Calculated properties

## Ni5Zr (Cmmm), +0.8% uniaxial deformation along [010]
r²SCAN+SOC results
DOS within ~0.2 eV of EF: 0.997 states/eV per atom
E(ε) − E(0): 0.337 meV/atom
applied uniaxial stress (σ > 0 for tension): 0.987 GPa

## B3InN4 (Cm)
r2SCAN results
lowest Γ-point phonon frequency excluding acoustic modes (imaginary reported as negative): 158.5 cm^-1

## NaCl-type HRb
DD-PBE0 results
calculated bandgap: 5.33 eV
expt.: band gap = 4.91 eV (powder, optical transmission)

## NbAuAl2 (P4/mmm), -2% biaxial strain in the (100) plane
rMS-RPBEl results
DOS within ~0.2 eV of EF: 0.353 states/eV per atom
average vF: 4.868 10⁵ m/s
E(ε) − E(0): 10.23 meV/atom
mean in-plane stress σ∥ (positive = tensile): -4.965 GPa

## Al2As5BGa2 (R3m)
HSE06 results
formation energy: -0.32 eV/atom

## TiW2NbSi4 (Pmm2)
MS1 results
remark: doubtful: it includes the strain energy of another functional's geometry
formation energy: -0.12 eV/atom

## NaCaLuH6 (P-6), at 2.5 GPa
HSE06 results
lowest Γ-point phonon frequency excluding acoustic modes (imaginary reported as negative): 52.59 cm^-1

## Ga2IrRuY (I-4m2)
HSE06 results
formation energy: -0.72 eV/atom

## Ag2AuTi (I4/mmm)
PBEsol results
longitudinal wave speed cL in a polycrystal: 4.218 km s⁻¹
transverse sound velocity vt of the polycrystalline aggregate: 2.009 km s⁻¹
Debye temperature from elastic constants: 264.8 K

## Ag2RuSc3 (P4/mmm)
optB88-vdW results
DOS within ~0.4 eV of EF: 0.761 states/eV per atom

## AlIn3P2Sb2 (Cm)
PBEsol results
cell volume per atom: 28.2 Å3/atom

## Ga4P3Sb (P3m1)
PBE0-1/3 results
calculated bandgap: 1.45 eV

## AuCuSn (P4/nmm)
r²SCAN+rVV10 results
DOS within ~0.2 eV of EF: 0.346 states/eV per atom

## CoNi4Pd (Cmmm), +0.75% biaxial strain parallel to (001)
r2SCAN results
longest Co bond length in the first coordination shell: 2.575 Å
εzz (z normal to the (001) plane): -0.013 %

## Y2Ru2Ga (Immm)
HSE06 results
formation energy: -0.57 eV/atom

## AgAuCu (P3m1)
r2SCAN results
calculated bandgap: 0.00 eV